With r²SCAN, we obtain for the (0001) face of Cu3Sn in P63/mmc (film 6.4 angstroms in thickness) a surface energy σ of 1.1 J m-2.
With HSE06, we obtain for Te substituting for S (site 1 of 2) in Cd5S3Se2 in Cm (1 in 9) a calculated largest gap near EF of 1.659 eV and a calculated electronic gap between occupied and empty levels of 1.659 eV.
With PBEsol, we obtain for a neutral Ti interstitial in Ti4C2AsP in P-6m2 (32-atom cell) an average DOS within approximately ±0.4 eV of the Fermi level of 0.437 states/eV per atom.
With PBEsol, we obtain for a neutral Pd-site vacancy (site 2 of 2) in Pd3Cu3Sn2 in Pmm2 (supercell of 32 atoms) an average DOS within approximately ±0.4 eV of the Fermi level of 0.369 states/eV per atom.
With r²SCAN, we obtain for Ba2Mg3Al in R-3m an average DOS within approximately ±0.4 eV of the Fermi level of 0.761 states/eV per atom.
Calculations on substitutional Si on the In site (site 1 of 2) in BaIn2O4 in P21/m (1-in-8 replacement) with HSE06 yield a calculated largest gap near EF of 3.107 eV and a calculated electronic gap between occupied and empty levels of 0.000 eV. Experiment gives undoped BaIn2O4 (monoclinic, P21/c) a band gap of 2.8 eV (powder, diffuse reflectance).
With r2SCAN+SOC, we obtain for a neutral Sr-site vacancy in Sr2Ir3Rh in R-3m (24-atom host supercell, chemical potentials taken from the elemental phases) a formation energy of 3.1 eV.
With r2SCAN+rVV10, we obtain for TiSnSe2Te2 in P2/m an average DOS within approximately ±0.2 eV of the Fermi level of 0.323 states/eV per atom.
With MS0, we obtain for the (100) surface of TiVAs in P4/nmm (10.6 Å film) a WF of 3.9 eV.
Calculations on Ba2LaRuO6 in P-1 with r2SCAN+rVV10 (remark: not the ground state) yield a max. atomic spin moment ms of 1.818 μ_B. Measurements on it find an ordered moment of 1.96 μB (powder, for Ru, neutron diffraction).
Calculations on Lu4Te3S2O2 in C2 with r²SCAN yield a mh* (harmonic average over directions) of 0.316 m0.
Calculations on a (001) slab of molybdenum disilicide (≈8 Å thick, Si → Al substitution at the outermost Si sites) with PBEsol yield an average DOS within approximately ±0.2 eV of the Fermi level of 0.739 states/eV per atom.